compound  symmetry  observed  method  formation energy [eV per atom]
Zr2TaC3  I4/mmm  -  r2SCAN  -0.91
Mg2Pd8In  C2/m  -  r2SCAN  -0.50
YIn2Sn  P4/mmm  -  r2SCAN  -0.50
ScFeGa  Amm2  -  r2SCAN  -0.42
MgCdSnF6  P312  -  r2SCAN  -2.82
C4H4N6O5  P21/c  -  r2SCAN+rVV10  -0.18
YbRhIn4  Pmma  -  r2SCAN  -0.53
AgInGa  Pmmm  -  r2SCAN  0.02
Ti2CrIr  P4/mmm  -  r2SCAN  -0.57
Zn4MnS5  Cm  -  r2SCAN  -1.00
ordered Ba0.25Ca0.75Br2  R-3m  -  r2SCAN+rVV10  -2.31
DyMn2Si2  I4/mmm  -  r2SCAN  -0.64
Ag2V3PoS6  P-62m  -  r2SCAN  -0.83
Sc5Sb3  Pnma  formation enthalpy -763.2 kJ/mol (powder, 298 K, high-temperature direct synthesis calorimetry)  r2SCAN  -0.97
Ca5Au12Al2  C2/m  -  r2SCAN  -0.64
HfAuZn  P63/mmc  -  r2SCAN  -0.45
Cu2(OH)3Cl  P21/c  Cu4Cl2(OH)6 (atacamite, Pnma): formation enthalpy -396.2 kcal/mol  r2SCAN  -0.92
Ni3Rh2Ga8  Cmmm  -  r2SCAN  -0.43
VCr2Ru5  Fmm2  -  r2SCAN  -0.01
Fe3Rh4Pt  Pmma  -  r2SCAN  -0.13
Rb3ScNb2O8  P-3m1  -  r2SCAN  -2.81
Y2Co2Ge3  Cmcm  -  r2SCAN  -0.62
LaAu5Si2  Immm  -  r2SCAN  -0.43
Cs2RbUCl6  Pmmn  -  r2SCAN+U  -2.28